{"formula": "ZnIn2SiN4", "sg": "P21/c", "xc": "r2SCAN meta-GGA", "average volume per atom [Å3/atom]": 13.0}
{"formula": "Mn3SiSe5", "sg": "P21", "xc": "r²SCAN+rVV10", "average volume per atom [Å3/atom]": 24.9}
{"formula": "CuCo2O4", "sg": "I41/amd", "xc": "r2SCAN meta-GGA", "average volume per atom [Å3/atom]": 9.2}
{"formula": "Cu5FeSc2Ga3AlO13", "sg": "P3m1", "xc": "r²SCAN+U", "average volume per atom [Å3/atom]": 11.3}
{"formula": "CrWO4", "sg": "P-421m", "xc": "r²SCAN+U", "average volume per atom [Å3/atom]": 10.7}
{"formula": "BaAuGaSe3", "sg": "Fdd2", "xc": "r2SCAN meta-GGA", "average volume per atom [Å3/atom]": 28.7}
{"formula": "rock-salt CaO", "sg": "Fm-3m", "measured": "volume = 13.97 Å³/atom (293 K, diffraction)", "xc": "r2SCAN meta-GGA", "average volume per atom [Å3/atom]": 13.8}
{"formula": "La2ScAs", "sg": "I4/mmm", "xc": "r2SCAN meta-GGA", "average volume per atom [Å3/atom]": 29.5}
{"formula": "Y2MgCo5Ni4", "sg": "Cm", "xc": "r2SCAN meta-GGA", "average volume per atom [Å3/atom]": 13.9}
{"formula": "Nb2Mn3Si", "sg": "P63/mmc", "xc": "r2SCAN meta-GGA", "average volume per atom [Å3/atom]": 13.7}
{"formula": "Ta2Se5", "sg": "Pmmn", "xc": "r²SCAN+rVV10", "average volume per atom [Å3/atom]": 23.9}
{"formula": "Sr3RuO5", "sg": "C2/c", "xc": "r2SCAN meta-GGA", "average volume per atom [Å3/atom]": 14.7}
{"formula": "Sc11ZrCo7B16", "sg": "P6/mmm", "xc": "r2SCAN meta-GGA", "average volume per atom [Å3/atom]": 11.6}
{"formula": "MnCr2VTe6", "sg": "R-3", "xc": "r2SCAN meta-GGA", "average volume per atom [Å3/atom]": 26.0}
{"formula": "Fe4Co3Ga", "sg": "P4/mbm", "xc": "r2SCAN meta-GGA", "average volume per atom [Å3/atom]": 11.6}
{"formula": "ZnPdScF7", "sg": "Pmmm", "xc": "r2SCAN meta-GGA", "average volume per atom [Å3/atom]": 14.2}